DFT-r2SCAN gives ordered Ga₀.₅Al₀.₅P [R3m] (using the GaAlAs₂ cell parameters) a hole effective mass (harmonic mean over directions) of 0.244 m0.
PET-OMAD-S (machine-learned potential) predicts that CLu₃Pb [Pm3̄m] (remark: without LO-TO splitting) has a highest phonon wavenumber at q = 0 (without LO–TO splitting) of 396 cm-1.
GFN1-xTB (tight binding) predicts that CSi [P3m1] (-0.75% equibiaxial strain in (0001)) has a ΔE vs. the undeformed cell of 1.915 meV per atom and an average in-plane stress (σxx + σyy)/2 (tensile > 0) of -3.586 GPa.
EAM (force field) predicts that ordered Mo₀.₅W₀.₅Al₃ [P4/mmm] (remark: doubtful: it relaxed to a cell whose proportions differ from the given one's by over 8%) has a B0 of 81 GPa.
DFT-PBEsol predicts that NaTl-type AlLi (+2% [110] uniaxial strain) has a ρ_calc of 1.768 g cm⁻³, a mean nearest-neighbour distance of 2.731 Å, a minimum first-shell distance around Al of 2.733 Å, a maximum distance from Al to its first-shell neighbors of 2.759 Å and a ⟨ε⊥⟩ of -0.486 %. Experimentally, unstrained AlLi (δ, cubic, Fd-3m) has a density of 1.725 g/cm³.
SCAN gives ordered In₀.₅Al₀.₅P [P3m1] ((0001)-plane biaxial strain: -4.5%, cell clamped out of plane) a hole effective mass (harmonic mean over directions) of 0.347 m0, a ΔE vs. the undeformed cell of 62.45 meV per atom and an average in-plane stress (σxx + σyy)/2 (tensile > 0) of -10.38 GPa.
DFT-r2SCAN predicts that Nb2ZrCN2 [P3m1] has a ρ_calc of 7.708 g cm⁻³, a mean nearest-neighbour distance of 2.228 Å, an a-axis lattice constant of 3.184 Å, a lattice constant c of 7.779 Å and a ⟨d⟩ from the Nb site to its 6 NNs of 2.228 Å.
DFT (LDA) predicts that hexagonal close-packed Zn (under 10 GPa) has a DOS within ~0.2 eV of EF of 0.138 states/eV per atom.
DFT-PBE predicts that ordered Cs₀.₂₅K₀.₇₅F [Pm3̄m] has a B0 of 26 GPa.
AM05 predicts that B2 AuY has a V/N of 22.1 Å^3/atom. Measurements on it find a volume of 22.54 Å³/atom (diffraction).
DFT-PBEsol predicts that Ge3C [P-4m2] has a C33 of 183.3 GPa, a C44 of 84.52 GPa, a Hill-averaged Poisson ratio of 0.234, an empirically predicted hardness HV of 9.926 GPa, a longitudinal wave velocity of the polycrystalline aggregate of 5.777 km/s and a polycrystalline shear wave velocity of 3.404 km/s.
GW (G₀W₀@PBE) predicts that zinc-blende GaP [F4̄3m] has a calculated bandgap of 2.17 eV. Measurements on it find a band gap of 2.25 eV (zincblende, 300 K).
spline MEAM (force field) predicts that Mo [Im-3m] (+1% uniaxial strain along [111]) has a ΔE vs. the undeformed cell of 1.227 meV per atom and an axial stress under uniaxial loading (tensile positive) of 2.467 GPa.
PBE0@PBE predicts that B2PSb [R3m] (+3% uniaxial strain along [0001], other dimensions held) has a calculated bandgap of 1.42 eV.
PET-MAD-S 1.6 (machine-learned potential) gives Ag₂AuSn [P3̄m1] a lowest zone-center optical phonon frequency (negative if imaginary) of 39.43 cm-1.
DFT-HSE06 gives cubic FeSbV (under 2 GPa) a calculated minimum direct band gap of 2.137 eV.